Computed values

- Sc2BiAlO6 (R-3): PBE ΔE_f -2.68 eV/atom
- tetragonal PbTiO3 (P4mm): r2SCAN calculated band gap E_g 2.26 eV
- C49 ZrSi2, tin-on-silicon substitution (next to 4 Si and 4 Zr), +1.2% biaxial strain in the (001) plane, 1/20 doping: LDA (remark: doubtful: it includes the strain energy of another functional's geometry) substitution energy E_sub 0.49 eV
- ordered Ta0.75Nb0.25S2 (P-3m1): r2SCAN density of states N(E) averaged over approximately E_F ± 0.4 eV 0.463 states/eV per atom
- Hf2ZrAl (Pmm2): r2SCAN density of states N(E) averaged over approximately E_F ± 0.4 eV 0.851 states/eV per atom
- pyrite-type PtSb2: PBEsol volume per atom 22.5 Å³/atom; vs experimental value: volume 22.28 Å³/atom (diffraction)
- cubic SrF2 (Fm-3m), (311) surface, 5.3 Å film: PBE specific surface energy 0.87 J m⁻²; vs experimental value: SrF2 (fluorite, Fm-3m): surface energy 0.356 J/m² (controlled cleavage)
- ordered In0.5Ga0.5As (P-4m2), neutral indium vacancy (site 1 of 2), supercell of 24 atoms: PBE calculated energy of the lowest unoccupied state relative to the highest occupied state 0.000 eV